Calculated properties

| Crystal | Symmetry | System | Theory | Remark | Result | experiment |
|---|---|---|---|---|---|---|
| Na$_2$O | P4$_2$/mnm, no. 136 | - | PBEsol | - | formation energy per atom -1.19 eV/atom | Na2O (Fm-3m): formation enthalpy = -415.9 kJ/mol (298 K) |
| SnGeSeTe | R-3m, no. 166 | R-3m ordered phase, 25% dissimilar pairs | SOGGA | doubtful: the cells may differ in a second way, such as a distortion that only some of them made, so their differences needn't come from the stated change | theoretical VBM–CBM gap 0.00 eV | - |
| A15 Ta$_3$Sn | - | (110) plane strained biaxially by +2% | r2SCAN | - | calculated density 14.55 g/cm3; average nearest-neighbor distance 2.725 Å; shortest Sn–X distance (X in the first shell) 2.957 Å; largest Sn–ligand distance in the first coordination shell 3.003 Å; ε$_⊥$ (normal to the (110) plane) -2.424 % | - |
| AgHg$_2$GaS$_2$Se$_2$ | Cm, no. 8 | - | r2SCAN | - | theoretical VBM–CBM gap 0.19 eV | - |
| LiAgCrO$_4$ | I-4, no. 82 | - | GW (G0W0 from HSE06) | - | theoretical minimum direct band gap 4.705 eV; median optical transition energy 8.481 eV | - |
| Na$_4$SrAs$_2$ | R-3m, no. 166 | - | mBEEF | - | theoretical VBM–CBM gap 1.24 eV | - |
| HfCrRuAl | F-43m, no. 216 | parallel spins | SCAN+rVV10 | - | magnetic moment per atom 0.75 μB/atom | - |
| PbTi$_2$RuO$_6$ | Fm-3m, no. 225 | P = 8 GPa | PBEsol | - | magnetic moment per atom 0.40 μB/atom | - |
| C$_{10}$H$_6$S$_2$ | P-1, no. 2 | P = 4 GPa | r2SCAN+D3(BJ) | - | V/N 9.3 Å³ per atom | C10H6S2 (P-1) at ambient pressure: volume = 11.80 Å³/atom (298 K, diffraction) |
| C$_6$H$_6$S$_6$ | P2$_1$/c, no. 14 | P = 3 GPa | vdW-DF-cx | - | electron band mass 1.39 m₀ | - |
| K$_2$SrTa$_2$O$_7$ | I4/mmm, no. 139 | -3% [110] uniaxial strain, lateral dimensions fixed | PBEsol | - | m$_h$* (harmonic average over directions) 1.855 m₀; strain energy 10.73 meV atom⁻¹; uniaxial stress σ (positive in tension) -8.257 GPa | - |
| stannite Cu2ZnGeSe4 | I-42m | - | SCAN | - | theoretical VBM–CBM gap 0.00 eV | Cu2ZnGeSe4 (phase not stated): band gap = 1.63 eV (direct) |